DFT results

r2SCAN gives tetragonal Pt2NiGa (space group P4/mmm, #123) a total magnetic moment per atom of 0.22 μ_B/atom.
PBEsol gives Fe5Sn2Si (space group Cmmm) (-1.5% uniaxial strain along [010]) (remark: not the ground state) a DOS near EF (about ±0.4 eV) of 1.029 states/eV per atom, a spin polarization around the Fermi energy of 15.17 %, a maximum local spin moment of 2.611 Bohr magnetons, a strain energy Es of 0.738 meV atom⁻¹ and a σ_uniaxial (tensile > 0) of -1.234 GPa.
PET-MAD-S 1.6 (machine-learned potential) gives trigonal InHgGaF6 (space group P312, #149) a mean atomic volume of 17.1 Å³/atom.
PET-OMAD-S (machine-learned potential) gives monoclinic In2GaPAs2 (space group Pm, #6) a bulk modulus B of 60 GPa.
v2-sregTM predicts that LaPt4Si (space group Cmmm) has a reflectivity at 589 nm of 60.72 %, a refractive index at 589 nm of 2.687, an imaginary refractive index (589 nm) of 3.710, a refractive index at 193 nm of 1.803 and an imaginary refractive index (193 nm) of 1.661.
OFR2 predicts that tetragonal Ti5MoCo4 (space group P4/mmm, #123) (+2.25% biaxial strain in the (001) plane, other dimensions held) has a DOS near EF (about ±0.2 eV) of 1.034 states/eV per atom.
HSE06+D3 predicts that monoclinic C5H8O3S2 (space group P21/c, #14) (at 1 GPa) has a unit cell dimension a of 4.590 Å, a b of 14.34 Å, a c-axis lattice parameter of 11.38 Å, a density of 1.623 g/cm³, a ⟨dNN⟩ of 1.189 Å and a smallest first-neighbour distance of carbon of 1.088 Å. As measured, C5H8O3S2 (P21/c) has a = 4.739, b = 14.784 Å (single crystal, 150 K, single-crystal X-ray diffraction, on the paper's own axes).
PBEsol+SOC gives hexagonal Ni3Ge (space group P63/mmc, #194) a DOS near EF (about ±0.2 eV) of 0.653 states/eV per atom.
r2SCAN predicts that wurtzite ZnO (space group P63mc) (-1.2% biaxial strain in the (10-10) plane) has a mean atomic volume of 11.8 Å³/atom. Measurements on unstrained ZnO (P63mc) find a volume of 11.90 Å³/atom (293 K, diffraction).
r²SCAN+rVV10 gives zeta-Ta4C3 (space group R-3m) a DOS near EF (about ±0.2 eV) of 0.219 states/eV per atom.
r²SCAN+D3(BJ) gives TiHfZrTaSe8 (space group Cm) (at 4 GPa) a unit cell dimension a of 13.29 Å, a b of 3.569 Å, a c-axis lattice parameter of 12.40 Å, a density of 7.228 g/cm³, a ⟨dNN⟩ of 2.571 Å and a smallest first-neighbour distance of hafnium of 2.590 Å.
r²SCAN+rVV10 gives TiReS3Se (space group R3m) a DOS near EF (about ±0.2 eV) of 0.497 states/eV per atom, a spin polarization around the Fermi energy of 58.97 % and a maximum local spin moment of 0.426 Bohr magnetons.
PBEsol predicts that tetragonal MnFe2Pt2Ni5 (space group P4mm, #99) has a DOS near EF (about ±0.2 eV) of 1.295 states/eV per atom, a spin polarization around the Fermi energy of -34.45 % and a maximum local spin moment of 3.036 Bohr magnetons.
SOGGA gives rhombohedral Fe2Co2Pd3 (space group R3m, #160) (+2.4% biaxial strain in the (0001) plane) a DOS near EF (about ±0.2 eV) of 0.988 states/eV per atom, a spin polarization around the Fermi energy of -64.42 % and a maximum local spin moment of 2.865 Bohr magnetons.
PET-MAD-S 1.6 (machine-learned potential) predicts that rhombohedral SnSi8C (space group R3m, #160) has an enthalpy of formation of 0.29 eV per atom.
vdW-DF gives orthorhombic CsMg2Ca2As3 (space group Pmmm, #47) a computed Eg (direct) of 1.315 eV.